W2MoO9 [P-3m1, trigonal], +3% biaxial strain parallel to (0001), zero out-of-plane strain; PBE (remark: doubtful: the gap is so narrow that the bands may be inverted); CBM effective mass 0.23 m0
ScNi6C2Te2 [Pm, monoclinic], ε_biax = +2.4% in the (100) plane; PBEsol; maximum first-shell bond length around carbon 1.996 Å; out-of-plane strain normal to (100) -1.905 %
MgSnN2 (magnesium tin nitride) [R3m, rhombohedral], at the lattice parameters of MgGeN2; PBEsol; softest optical mode frequency at q = 0 (negative if unstable) 68.52 cm^-1
ordered W0.5Mo0.5Se2, 2D form; PBE; calculated lowest direct bandgap 1.460 eV
δ-titanium nitride; optB88-vdW; ΔEf -2.19 eV atom⁻¹ [experiment: formation enthalpy -338 kJ/mol (rock-salt (B1), 293 K)]
rutile germanium dioxide [P42/mnm, tetragonal]; MACE-MPA-0+D3(BJ) (machine-learned potential); atomic volume 9.6 A^3/atom [experiment: volume 9.20 Å³/atom (diffraction)]
cubic lanthanum cobaltite; r2SCAN (remark: doubtful); largest on-site spin moment 1.580 Bohr magnetons
Li2AuGe [F-43m], +1.6% uniaxial strain along [001], other dimensions held; PET-OMAD-S (machine-learned potential); E(ε) − E(0) 0.936 meV atom⁻¹; σ (uniaxial, tension positive) 1.261 GPa
NaAu2 [Fd-3m], at 2.5 GPa; LDA (VWN); electronic density of states near the Fermi level (within about 0.2 eV) 0.225 states/eV per atom
SrCr2As2O8 [P1, triclinic]; PBE+U; unit-cell parameter a 5.334 Å; cell length b 5.343 Å; unit-cell edge length c 8.214 Å
CuIn2Sn2 [C2/c], -0.5% biaxial strain in the (100) plane; PBEsol; unit-cell parameter a 6.426 Å; cell length b 11.44 Å; unit-cell edge length c 6.189 Å; theoretical density 7.753 g/cm3; mean distance to the closest neighbouring atom 2.703 Å; shortest bond length from Sn to its first coordination sphere 2.687 Å
AuSn2 [Fm-3m, cubic], at the lattice parameters of AuIn2; LDA; electronic density of states near the Fermi level (within about 0.2 eV) 0.498 states/eV per atom; average electron speed at the Fermi level 9.901 10⁵ m/s
HfTi2NiSi4 [Pm, monoclinic], ε_biax = -1% in the (010) plane; PBEsol; unit-cell parameter a 5.000 Å; cell length b 3.718 Å; unit-cell edge length c 6.177 Å; theoretical density 6.495 g/cm3; mean distance to the closest neighbouring atom 2.436 Å; shortest bond length from Ti to its first coordination sphere 2.510 Å
In2S3 (indium sulfide) [R-3m, rhombohedral], at the lattice parameters of Sb2S3; PBE+D3(BJ); softest optical mode frequency at q = 0 (negative if unstable) -101.7 cm^-1
Ti2WMoC4 [C2/m, monoclinic]; PET-MAD-S 1.6 (machine-learned potential); ΔEf -0.54 eV atom⁻¹
IrPtSi4 [P4/mmm, tetragonal], [100]–[001] shear strain: +3%; PBE; mean distance to the closest neighbouring atom 2.475 Å; shortest bond length from Si to its first coordination sphere 2.465 Å; maximum first-shell bond length around silicon 2.940 Å
B4Al2N5P [P3m1, trigonal]; HSEsol; calculated band gap 0.00 eV
ordered AlP0.25As0.75 [Amm2, orthorhombic], at the lattice parameters of Ga4PAs3; MS2; CBM effective mass 0.32 m0
Fe4Co3Ni [P4/mmm, tetragonal]; SCAN (remark: doubtful: it includes the strain energy of another functional's geometry); ΔEf -0.19 eV atom⁻¹
ordered AlP0.5As0.5 [P3m1, trigonal], ε_biax = +1.2% in the (0001) plane; r²SCAN+D3(BJ); atomic volume 21.9 A^3/atom
ordered Ta0.5Nb0.5C [Cm, monoclinic], -1.5% axial strain in the [100] direction; PET-MAD-S 1.6 (machine-learned potential); E(ε) − E(0) 1.848 meV atom⁻¹; σ (uniaxial, tension positive) -3.532 GPa
TaVC2 [P4/mmm]; PBE; Debye temperature derived from elastic moduli 689.4 K
Fe6AgNi [P-6m2, hexagonal]; EAM (force field); atomic volume 12.7 A^3/atom
BaSrHf2O6 [P4/mmm, tetragonal]; r2SCAN; CBM effective mass 0.48 m0
Li3As (lithium arsenide) [P6/mmm, hexagonal]; PBE; atomic volume 21.7 A^3/atom [experiment: Li3As (P63/mmc): volume 16.27 Å³/atom (diffraction)]
Cs4RuPtF12 [P-3m1, trigonal]; r2SCAN (remark: doubtful: it includes the strain energy of another functional's geometry); ΔEf -2.49 eV atom⁻¹
ordered Cd0.5Zn0.5Te [Pmn21, orthorhombic]; PBE; atomic volume 32.7 A^3/atom
Li6TiCr2F18 [P-3m1, trigonal]; PBE+U; atomic volume 10.9 A^3/atom
Co3HgC [Pm-3m, cubic]; revPBE; electronic density of states near the Fermi level (within about 0.2 eV) 1.131 states/eV per atom; spin polarisation of the electronic states near the Fermi level -48.21 %; largest on-site spin moment 0.506 Bohr magnetons
FeNi2 [Cmcm, orthorhombic]; PBE; magnetization M 1.35 μB per atom [experiment: FeNi2 (alloy, Fm-3m): saturation moment per atom 1.444 μB (2 K, SQUID)]
B13C2 [R-3m], +1.5% biaxial strain in the (10-10) plane, other dimensions held; r2SCAN; mean distance to the closest neighbouring atom 1.655 Å; shortest bond length from C to its first coordination sphere 1.445 Å; maximum first-shell bond length around carbon 1.623 Å
Hf2TiSiO8 [I-4m2, tetragonal], [110]–[001] shear strain: +2.4%; HSE06; calculated band gap 5.54 eV